DFT results

Cu2MgSiSe2S2 [C2] / HSE06+D3 / computed band gap: 2.7 eV
wurtzite-stannite Cu2ZnGeTe4 / r²SCAN / computed band gap: 0.1 eV
wolframite-type MgMoO4 [P2/c] / HSE06 / computed band gap: 3.9 eV [experiment: MgMoO4 (C2/m): optical gap = 4.97 eV (the energy at which the edge's Urbach tails converge, from 100 to 500 K, by optical absorption, on a single crystal)]
8H hexagonal perovskite Ba2CrTaO6 / HSE06 / computed band gap: 3.8 eV
Mg2GeSiN4 [Pc] / G0W0 with spin-orbit coupling / computed band gap: 5.5 eV
Si2Se [Cmcm] / HSE06+D3 / computed band gap: 0.4 eV
SrTb2O4 [Pnma] / HSE06 (remark: 4f levels left out) / computed band gap: 5.2 eV
CuSiAsS [R3m] / HSE06 / computed band gap: 1.0 eV
CaHg2Te3 [Cc] / HSE06 / computed band gap: 1.2 eV
ZnCl2 [I-42d] / DD-RSH-CAM with spin-orbit coupling / computed band gap: 7.9 eV
Ba2O(SO4) [C2/m] / r²SCAN0 / computed band gap: 6.0 eV
AgMgGaSe3 [Cm] / HSE06 / computed band gap: 1.2 eV